DFT results

| Crystal | Symmetry | System | Functional | Remark | Result | measured |
|---|---|---|---|---|---|---|
| TiSn2O6 | P42/mnm | temperature: 300 | Boltzmann equation in PET-MAD, on a structure that the potential relaxed and DFT didn't | - | orientationally averaged κ_ph at T = 300 K from the BTE with MLIP force constants 19.12 W m⁻¹ K⁻¹; lattice thermal conductivity along the most conductive direction at 300 K from the Boltzmann transport equation with a machine-learned potential 20.34 W m⁻¹ K⁻¹; Boltzmann-transport lattice thermal conductivity κ_l along the poorest-conducting direction at 300 K from a machine-learned force field 18.52 W m⁻¹ K⁻¹; MLIP-based Boltzmann-transport lattice thermal conductivity anisotropy (highest/lowest direction) at 300 K 1.10; directionally averaged lattice thermal conductivity κ_L of the isotopically pure crystal at 300 K from the phonon BTE with an ML potential 19.62 W m⁻¹ K⁻¹; phonon ⟨Γ/ω⟩ at 300 K (MLIP, BTE) 1.30 % | - |
| ordered Sn0.5Ge0.5Te | R3m, rhombohedral | - | phonons at Γ and the response to a field (r2SCAN) | - | ε_s (AMSET input) 79.6; effective polar phonon energy 17 meV | - |
| CuIn2PS2 | Cmc2_1, orthorhombic | temperature: 300 | Boltzmann equation in PET-MAD, on a structure that the potential relaxed and DFT didn't | - | MLIP-BTE fraction of phonon thermal conductivity arising from intermode tunneling at 300 K 2.14 %; 4ph share of the total scattering rate of heat-carrying phonons at 300 K (phonon BTE with an ML potential) 15.9 %; phonon MFP at 50% of cumulative κ_L at 300 K from the Boltzmann transport equation with an MLIP 149.5 nm; a-axis lattice thermal conductivity at 300 K (BTE, machine-learned potential) 6.23 W m⁻¹ K⁻¹; lattice thermal conductivity κ_b at 300 K from BTE calculations with an ML potential 4.97 W m⁻¹ K⁻¹; lattice thermal conductivity along the c axis at 300 K (BTE, MLIP) 7.13 W m⁻¹ K⁻¹ | - |
| BeGeP2 | I-42d | temperature: 300 | Boltzmann equation in PBEsol | - | directionally averaged lattice thermal conductivity κ_l at 300 K from the phonon BTE with PBEsol force constants 57.35 W m⁻¹ K⁻¹; smallest principal value of the PBEsol BTE lattice thermal conductivity tensor at 300 K 56.97 W m⁻¹ K⁻¹; PBEsol-BTE phonon thermal conductivity anisotropy factor (maximum/minimum) at T = 300 K 1.02; mean frequency-normalised phonon broadening at 300 K from Boltzmann transport with the PBEsol functional 0.24 %; fraction of lattice thermal conductivity due to wave-like tunneling at 300 K from the Boltzmann transport equation with PBEsol 0.32 % | - |
| Ti10CuGa2Sb5 | Cm | element: Sb | r2SCAN+rVV10, harmonic | - | single-axis r.m.s. atomic displacement √⟨u²⟩ of Sb at T = 298 K (r2SCAN with van der Waals correction) 0.067 Å | - |
| Ba6O | R-3, rhombohedral | - | r2SCAN+rVV10 | - | enthalpy of formation -0.77 eV atom⁻¹ | - |
| CdMnFe4O8 | F-43m, cubic | - | r2SCAN+U | - | energy of the FM state above the lowest magnetic order (collinear or noncollinear) 90 meV per magnetic atom | - |
| LuBi3O6 | Ia-3 | - | hybrid DFT (HSE06) | - | theoretical direct gap E_g^dir 3.58 eV; bandgap calculated with spin–orbit coupling (SOC) 3.15 eV | - |
| CsCu2NbTe4 | Ama2, orthorhombic | - | r2SCAN+rVV10 | - | net spin moment 0.00 μB per atom | - |
| IrTe3(10-2) slab | P2_1/c, monoclinic | - | r2SCAN+rVV10 | - | γ_surf 0.64 J m-2 | - |
| La6Al14Sn18Ge2Sb19 | P-3m1 | - | DFT (PBEsol) | - | enthalpy of formation -0.27 eV atom⁻¹ | - |
| LaGaN2 | P212121 | - | DFT (r2SCAN) | without LO-TO splitting | maximum zone-center phonon frequency (no LO-TO splitting) 643 cm-1 | - |
| TiNbO2 | R-3m, rhombohedral | - | r2SCAN+U | - | enthalpy of formation -2.43 eV atom⁻¹ | - |
| K3Pb5ThF17 | Pm, monoclinic | element: F | PET-MAD, harmonic, on a structure that the potential relaxed and DFT didn't | - | wavenumber of the lowest-lying q = 0 optical phonon computed with an ML potential (negative for an unstable mode) 22 cm-1; ω_max(Γ) (MLIP, no LO-TO splitting) 449 cm-1; lowest phonon frequency at cell-doubling wavevectors from a machine-learning potential (negative if imaginary) 21 cm-1; MLIP minimum phonon frequency ω_min (negative if imaginary, otherwise 0) 0 cm-1; highest phonon frequency from a machine-learned interatomic potential 457 cm-1; ⟨ω_ph⟩ (ML potential) 176 cm-1 | - |
| La3Rh9SiB5 | P-6m2, hexagonal | - | DFT (r2SCAN) | - | volume per atom 14.2 A^3/atom | - |
| NaZnSnSb | P2_1, monoclinic | - | DFT (r2SCAN) | - | volume per atom 26.7 A^3/atom | - |
| NiTeSe | Pnma, orthorhombic | - | DFT (PBEsol) | - | modulus of elasticity in shear 44 GPa; modulus of elasticity 113 GPa | - |
| ZrNb2SbTe6(213) slab | I4/mmm, tetragonal | - | r2SCAN+rVV10 | - | work function Φ 4.91 eV | - |
| YZr3S6 | C2/m, monoclinic | - | r2SCAN+rVV10 | - | signed spin polarisation of the current (majority +, minority −) 0.00 %; √⟨v_F²⟩ 5.37 10⁵ m/s; minimum plasma frequency over all directions 2.43 eV; ρλ figure of merit 17.2 10⁻¹⁶ Ω m²; resistivity times electron mean free path along the axis where the product is smallest 12.7 10⁻¹⁶ Ω m²; ρ_0λ along the worst transport axis 43.3 10⁻¹⁶ Ω m² | - |
| Y4N3 | I-43m, cubic | spin-orbit: if heavy | linear response in r2SCAN | - | λ_ep (r2SCAN, with any SOC correction) 0.29 | - |
| MgNiO2 | P4/mmm | temperature: 300 | Boltzmann equation in the hybrid HSE06 | - | mean relative phonon linewidth at 300 K (BTE, HSE06) 1.11 %; relative weight of the Wigner coherence term in κ_lat at 300 K (BTE with the HSE06 hybrid functional) 0.64 % | - |
| Al6WO12 | R-3, rhombohedral | - | Boltzmann equation in r2SCAN | - | wave-like tunneling fraction of the lattice thermal conductivity at 300 K from the Boltzmann transport equation with r2SCAN 6.21 %; ratio of maximum to minimum directional lattice thermal conductivity at 300 K from the Boltzmann transport equation with the r2SCAN functional 1.13; lattice thermal conductivity along the least conductive direction at 300 K (r2SCAN) 13.1 W m⁻¹ K⁻¹; average phonon broadening relative to mode frequency at 300 K from the BTE with the r2SCAN functional 0.80 %; directionally averaged lattice thermal conductivity κ_L at 300 K from the r2SCAN phonon BTE 14.28 W m⁻¹ K⁻¹ | - |
| GaSI7 | Pc, monoclinic | - | HSEsol | - | total (electronic + ionic) dielectric constant 9.8 | - |
| Cs2TiTe3 | Cmcm, orthorhombic | temperature: 600, bands: hse06, doping: 21 | Boltzmann transport with scattering in proportion to the density of states (r2SCAN's bands fitted to HSE06's, with spin-orbit coupling) | - | n-type Seebeck coefficient S (n = 10²¹ cm⁻³, T = 600 K, τ⁻¹ ∝ DOS) -38 uV/K; Seebeck coefficient α with DOS-proportional scattering at a p-type doping level of 10²¹ cm⁻³ and 600 K 71 uV/K | - |
| Ca2PdV2O8 | C2/m, monoclinic | - | hybrid DFT (HSE06) | - | theoretical energy gap 3.54 eV | - |
| PaMn2 | P6_3/mmc, hexagonal | - | r2SCAN, from the optical spectrum | - | free-carrier plasma frequency ω_p 2.86 eV | - |
| MgGaAlSiN4 | Pc, monoclinic | - | r2SCAN+rVV10 | - | incompressibility 198 GPa | - |
| Cu3In | P6_3/mmc, hexagonal | - | r2SCAN, Reuss's bound at 300 K | - | B_R (300 K, r2SCAN) 112.8 GPa | - |
| FePd3 | I4/mmm | - | DFT (r2SCAN) | - | maximum atomic magnetic moment μ_max 3.52 μ_B; magnetization 0.85 T; magnitude of the spin polarisation of the Fermi-level density of states 33 %; energy advantage of parallel spin alignment over the best alternative arrangement 124 meV per magnetic atom | FePd3 (Cu3Au type, Pm-3m): ordered moment 2.73 μB (for Fe, 300 K, neutron diffraction and magnetization), saturation moment per atom 1.09 μB (0 K, ordered state) |
| sillimanite (Al2SiO5) | Pnma | - | r2SCAN, at 300 K with vibrations | - | mean atomic volume at T = 300 K (r²SCAN, lattice vibrations included) 10.47 A^3/atom | volume 10.35 Å³/atom (diffraction) |
| TaNiGa | Cmcm | - | DFT (r2SCAN) | - | net spin moment 0.28 μB per atom | - |
| CoRu2B(110) slab | Pnma, orthorhombic | - | DFT (r2SCAN) | - | γ_surf 2.65 J m-2 | - |